Simulation summary

Calculations on SrBaHf2O6 in P4/mmm with MS2 yield a me* of 0.47 m0.
Calculations on HgK2SiTe4 in P42/mcm (P-42m ordering, 0% unlike pairs) with r2SCAN meta-GGA (remark: doubtful: the gap is so narrow that the bands may be inverted) yield a me* of 0.19 m0.
With DFT-LDA, we obtain for SnSbSe2 in P21/m ((001) biaxial strain, ε = -0.5%) an average DOS within approximately ±0.2 eV of the Fermi level of 0.190 states/eV per atom.
With EV93, we obtain for OsBa2P2 in I4/mmm an average DOS within approximately ±0.2 eV of the Fermi level of 0.426 states/eV per atom, a spin polarization near the Fermi level of -44.84 % and a largest atomic spin magnetic moment of 0.278 μB.
With AM05, we obtain for UAsTe in P4/nmm (+4.5% biaxial strain in the (001) plane) a V/N of 24.7 Å3/atom. In experiments on unstrained UAsTe (P4/nmm), the volume is 25.36 Å³/atom (diffraction).
With HSE06 hybrid DFT, we obtain for cubic SnSrO3 (+3% (111) biaxial strain, out-of-plane dimension fixed) a mean distance to the closest neighbouring atom of 2.237 Å, a min. Sr–1NN distance of 2.900 Å and a distance from strontium to the furthest atom in its first coordination sphere of 2.957 Å.
With PET-MAD-S 1.6 (machine-learned potential), we obtain for BiInHf4 in Cmmm a V/N of 22.3 Å3/atom.
Calculations on Ag2ZnSiSe2Te2 in C2 (-1% uniaxial strain along [100]) with r2SCAN meta-GGA yield a me* of 0.11 m0.
Calculations on γ-MoC in P-6m2 (+1.5% biaxial strain in the (0001) plane, other dimensions held) with mBEEF yield an average DOS within approximately ±0.2 eV of the Fermi level of 0.207 states/eV per atom, an average band velocity magnitude at EF of 5.749 10⁵ m/s, a strain energy per atom of 11.65 meV/atom and an average in-plane stress (σxx + σyy)/2 (tensile > 0) of 12.03 GPa.
Calculations on PtZr2S6 in P-31m (+2% (0001) biaxial strain, out-of-plane dimension fixed) with vdW-DF3-opt1 yield a strain energy per atom of 6.567 meV/atom and an average in-plane stress (σxx + σyy)/2 (tensile > 0) of 2.475 GPa.
With r2SCAN meta-GGA, we obtain for RuTa15 in Pm-3m (external pressure of 5 GPa) a lattice constant a of 6.525 Å, a theoretical density of 16.83 g/cm³, a mean distance to the closest neighbouring atom of 2.803 Å, a min. Ru–1NN distance of 2.781 Å, a distance from ruthenium to the furthest atom in its first coordination sphere of 2.781 Å and a relative volume change of -2.243 %.
With r2SCAN meta-GGA, we obtain for Mg7S5Se2 in R-3m a me* of 0.34 m0.
With HSE06 hybrid DFT, we obtain for Cd3S2Te in Cm (P1 atomic arrangement) a V/N of 28.6 Å3/atom.
With SCAN, we obtain for FrKAlAgCl6 in F-43m a formation energy per atom of -1.76 eV per atom.
Calculations on VCsSb in P4/nmm with r2SCAN+rVV10 yield a total magnetic moment per atom of 0.00 Bohr magnetons per atom.
Calculations on Pb2Si5C in P3m1 with v2-sregTM yield an average DOS within approximately ±0.2 eV of the Fermi level of 0.301 states/eV per atom.
Calculations on HfBaAsPO8 in Cm ((100) biaxial strain, ε = +0.8%) with HSE06 hybrid DFT yield a lattice constant a of 8.594 Å, a unit-cell edge length b of 5.473 Å, a unit cell dimension c of 7.996 Å, a theoretical density of 4.859 g/cm³, a mean distance to the closest neighbouring atom of 1.733 Å and a min. P–1NN distance of 1.506 Å.
With DFT (PBEsol), we obtain for WLuN3 in C2/m (remark: doubtful: the gap is so narrow that the bands may be inverted) a harmonic mean of the directional hole effective masses of 1.489 m0.
Calculations on USi3 in Pm-3m with r2SCAN meta-GGA yield a lowest zone-center optical phonon frequency (negative if imaginary) of 175.9 cm-1.
With DFT (PBEsol), we obtain for CdPbSTe in I-4m2 an average DOS within approximately ±0.2 eV of the Fermi level of 0.107 states/eV per atom.
Calculations on AlGa2As3 in I-4m2 ((001) biaxial strain, ε = -2.4%) with DFT (PBEsol) yield a lowest zone-center optical phonon frequency (negative if imaginary) of 72.29 cm-1.
With DFT (PBEsol), we obtain for HfO3 in R-3m a V/N of 16.7 Å3/atom.
With DFT (PBEsol), we obtain for an ultrathin sheet of SnZrS2Se2 (under an in-plane biaxial strain of -0.5%) an average DOS within approximately ±0.2 eV of the Fermi level of 0.159 states/eV per atom, a strain energy per atom of 0.515 meV/atom and an average in-plane stress (tensile positive) of -0.386 N/m.
Calculations on GaPt2Ag2 in Immm with r2SCAN meta-GGA yield a V/N of 17.5 Å3/atom.